DFT results

Q: What does GGA-PBEsol give for C15 LuNi2 (remark: doubtful)?
A: The density is 11.49 g/cm³, the mean distance to the nearest neighbour is 2.604 Å, the lattice constant a is 6.965 Å and the mean distance from the Lu site to its 16 nearest neighbours is 2.920 Å.
Experiment gives it a = 7.064 Å (powder X-ray diffraction).